First-principles data

Q: What does DFT-r2SCAN give for quaternary Heusler MnFeCoSi?
A: The largest atomic moment is 2.82 μB, the magnetisation is 1.08 T, the size of the spin polarisation at Fermi level is 99 % and the lead of parallel spins over the best other order is 60 meV per magnetic atom.
Experimentally, it has an ordered moment of 2.22 μB (polycrystal, for Mn, 295 K, XMCD sum rules) and a saturation moment per atom of 1.025 μB (5 K, SQUID magnetometry).

Q: What does r2SCAN+rVV10 give for La5Ni2PtGa2Si3BrF (P3m1) (remark: the magnetic order is undecided)?
A: The largest atomic moment is 0.08 μB, the magnetisation is 0.01 T and the lead of parallel spins over the best other order is 1 meV per magnetic atom.

Task: estimate the DFT-r2SCAN result for NaY$_7$C$_4$ (No. 187) (remark: the magnetic order is undecided).
Answer: largest atomic moment 0.12 μB, magnetisation 0.01 T and size of the spin polarisation at Fermi level 56 %

Task: estimate the DFT-r2SCAN result for AgSb$_2$O$_6$ (No. 74) (remark: the magnetic order is undecided).
Answer: largest atomic moment 0.31 μB, magnetisation 0.09 T and lead of parallel spins over the best other order 1 meV per magnetic atom

Task: estimate the r2SCANh result for Ca$_{16}$AuTi$_{15}$O$_{46}$(O$_2$) (No. 1) (remark: the magnetic order is undecided).
Answer: largest atomic moment 0.48 μB and magnetisation 0.01 T

Task: estimate the DFT-r2SCAN result for Mn6Pd7Ge5 (Imm2).
Answer: largest atomic moment 4.06 μB, magnetisation 1.01 T, size of the spin polarisation at Fermi level 31 % and lead of parallel spins over the best other order 68 meV per magnetic atom

Q: What does DFT-r2SCAN give for TiMnAl (No. 91)?
A: The largest atomic moment is 3.07 μB, the magnetisation is 0.11 T and the size of the spin polarisation at Fermi level is 11 %.

Task: estimate the DFT-r2SCAN result for Pb$_4$Ru$_4$O$_{13}$ (No. 51).
Answer: largest atomic moment 1.18 μB, magnetisation 0.00 T and size of the spin polarisation at Fermi level 0.00 %

Task: estimate the DFT-r2SCAN result for Ba$_4$TcO$_6$ (No. 123).
Answer: largest atomic moment 1.48 μB, magnetisation 0.00 T and lead of parallel spins over the best other order -367 meV per magnetic atom

Q: What does r2SCAN+U give for FeAl$_{10}$Mo$_9$O$_{30}$ (No. 1) (remark: the magnetic order is undecided)?
A: The largest atomic moment is 3.94 μB, the magnetisation is 0.16 T and the lead of parallel spins over the best other order is -64 meV per magnetic atom.

Task: estimate the DFT-r2SCAN result for antiperovskite Mn$_3$ZnN (No. 221).
Answer: largest atomic moment 3.02 μB, magnetisation 0.00 T, size of the spin polarisation at Fermi level 0.00 % and lead of parallel spins over the best other order -23 meV per magnetic atom
In experiments on it, the ordered moment is 0.617 μB (cubic, for Mn, 4.2 K, Mn I site).

Task: estimate the r2SCAN+U result for Ni$_5$O$_8$ (No. 166).
Answer: largest atomic moment 1.67 μB, magnetisation 0.00 T and lead of parallel spins over the best other order -106 meV per magnetic atom

Q: What does DFT-r2SCAN give for Y$_2$Pd (No. 140) (remark: the magnetic order is undecided)?
A: The largest atomic moment is 0.27 μB, the magnetisation is 0.23 T and the size of the spin polarisation at Fermi level is 41 %.

Task: estimate the r2SCAN+U result for Y$_3$Al$_3$Mo$_2$O$_{12}$ (No. 230) (remark: the magnetic order is undecided).
Answer: largest atomic moment 1.77 μB, magnetisation 0.00 T and lead of parallel spins over the best other order -2 meV per magnetic atom

Task: estimate the DFT-r2SCAN result for ScHf8TiN12 (P2/m).
Answer: largest atomic moment 0.49 μB, magnetisation 0.00 T, size of the spin polarisation at Fermi level 0.00 % and lead of parallel spins over the best other order -17 meV per magnetic atom

Task: estimate the DFT-r2SCAN result for Ni$_3$In$_2$Ge (No. 191) (remark: the magnetic order is undecided).
Answer: largest atomic moment 0.18 μB, magnetisation 0.06 T, size of the spin polarisation at Fermi level 15 % and lead of parallel spins over the best other order 0.0 meV per magnetic atom